Computed values

| Compound | Space group | System | Theory | Remark | Result | measured |
|---|---|---|---|---|---|---|
| PbInFeF6 | #156 | - | PBE0 | - | net magnetic moment μ 0.56 μ_B/atom | - |
| YGe3 | Cmcm | -2% uniaxial strain along [010] | hybrid DFT (HSE06) | - | electronic density of states near the Fermi level (within about 0.2 eV) 0.268 states/eV per atom; E_strain 3.374 meV/atom; longitudinal stress in uniaxial tension (+) or compression (−) -2.591 GPa | - |
| MgScIrRh | #216 | - | hybrid DFT (HSE06) | - | second-order elastic constant C44 82.45 GPa; ν (Hill average) 0.284; polycrystalline longitudinal elastic wave velocity v_l 5.172 km s⁻¹; polycrystalline transverse sound velocity 2.842 km s⁻¹; Θ_D (elastic) 377.7 K | - |
| Sn3Ge8Si | #156 | - | MACE-MPA-0 (machine-learned potential) | - | frequency of the lowest Γ-point optical mode (negative values denote imaginary frequencies) 34.01 cm-1 | - |
| Au3Ag | #65 | - | DFT (PBEsol) | - | electronic density of states near the Fermi level (within about 0.4 eV) 0.296 states/eV per atom | - |
| Ag2Pd2Al3 | Imm2 | - | LDA (VWN) | - | electronic density of states near the Fermi level (within about 0.4 eV) 0.317 states/eV per atom | - |
| Mo2RuRh3Si2 | I4mm | -0.8% uniaxial strain along [110] | hybrid DFT (HSE06) | - | theoretical band gap E_g 0.00 eV | - |
| Na2GeCl4 | #65 | - | DFT (PBEsol) | - | compression modulus 17 GPa | - |
| LaBN2 | #166 | -1.5% biaxial strain in the (10-10) plane | DFT (r2SCAN) | - | frequency of the lowest Γ-point optical mode (negative values denote imaginary frequencies) 206.2 cm-1; average κ_L at room temperature 16.60 W m-1 K-1; phonon thermal conductivity perpendicular to the c-axis at room temperature 16.78 W m-1 K-1; κ_L along the c axis at room temperature 16.23 W m-1 K-1; orientation-averaged phonon thermal conductivity at room temperature for isotopically pure material 16.67 W m-1 K-1 | - |
| VRh3 | #221 | -2.4% uniaxial strain along [001] | DFT (r2SCAN) | - | atomic volume 13.3 Å³/atom | unstrained VRh3 (Pm-3m): volume 13.55 Å³/atom (diffraction) |
| AuSn2Sb | #166 | - | DFT (LDA) | - | atomic volume 24.6 Å³/atom | - |
| K2ZnPbO4 | P2/m | - | hybrid DFT (HSE06) | without LO-TO splitting | highest optical phonon frequency at Γ 533 cm-1 | - |
| MoBr6 | P-31m | at 3 GPa | r2SCAN+D3(BJ) | - | frequency of the lowest Γ-point optical mode (negative values denote imaginary frequencies) 65.18 cm-1 | - |
| In2Ga4PSb5 | P3m1 | - | DFT (PBEsol) | - | atomic volume 29.0 Å³/atom | - |
| Mg6Cu2AuBi3 | #71 | - | r2SCAN+SOC | doubtful: it includes the strain energy of another functional's geometry | ΔE_f -0.07 eV/atom | - |
| ScRhCu2 | #139 | - | WC | doubtful: it includes the strain energy of another functional's geometry | ΔE_f -0.47 eV/atom | - |
| BaNi3 | R-3m | -1% uniaxial strain along [0001] | DFT (r2SCAN) | - | average Poisson strain 0.088 % | - |
| LiTlZrF6 | #149 | +3% biaxial strain in the (0001) plane | AM05 | - | E_strain 4.857 meV/atom; half-trace of the in-plane stress tensor (compression negative) 1.363 GPa | - |
| AlBNP | Pmc21 | - | r2SCAN+rVV10 | - | theoretical smallest valence-to-conduction band gap at the same k-point 1.382 eV | - |
| Pt4I5Br3 | #1 | - | DFT (r2SCAN) | - | electron effective mass 0.84 m_0 | - |
| PbO2 | Pnnm | at 4.5 GPa | DFT (PBEsol) | - | atomic volume 13.6 Å³/atom | PbO2 (P42/mnm) at ambient pressure: volume 13.88 Å³/atom (diffraction) |
| Ga2GeS | I-42d | - | r2SCAN+D3(BJ) | - | ΔE_f -0.41 eV/atom | - |
| Hf3Mo2Pd | #123 | on the lattice of Nb3Mo2Pd | DFT (PBEsol) | - | ρ_ab (phonon-limited, 300 K) 17.85 micro-ohm cm; phonon-limited resistivity along the c axis at room temperature 26.55 micro-ohm cm; total EPC strength λ 0.518; 300 K electron mean free path 5.104 nm | - |
| MgCd3Hg2Te6 | #156 | - | hybrid DFT (HSE06) | - | theoretical band gap E_g 0.84 eV | - |
| TiNb3C2P2 | P3m1 | - | r2SCAN+SOC | - | electronic density of states near the Fermi level (within about 0.2 eV) 0.262 states/eV per atom | - |
| Hf3VP4 | P3m1 | - | DFT (r2SCAN) | doubtful | ΔE_f -1.26 eV/atom | - |
| SnSi5Ge4 | #44 | - | DFT (r2SCAN) | - | theoretical band gap E_g 0.57 eV | - |
| BeZnS2 | Pmn21 | - | DFT (LDA) | doubtful | hole effective mass (harmonic mean over directions) 0.686 m_0 | - |
| CuIn5 | P4/mmm | on the lattice of AuIn5 | DFT (PBEsol) | - | electronic density of states near the Fermi level (within about 0.2 eV) 0.435 states/eV per atom | - |
| SrHfO3 | #63 | - | DFT (LDA) | - | theoretical smallest valence-to-conduction band gap at the same k-point 3.044 eV | SrHfO3 (Pnma): band gap 6.1 eV (film, spectroscopic ellipsometry) |
| monoclinic AlNbO4 | C2/m | - | MS-PBEl | doubtful: it includes the strain energy of another functional's geometry | ΔE_f -2.83 eV/atom | - |
| MgCdZn2Te4 | #121 | - | DD-RSH-CAM | - | theoretical band gap E_g 2.46 eV | - |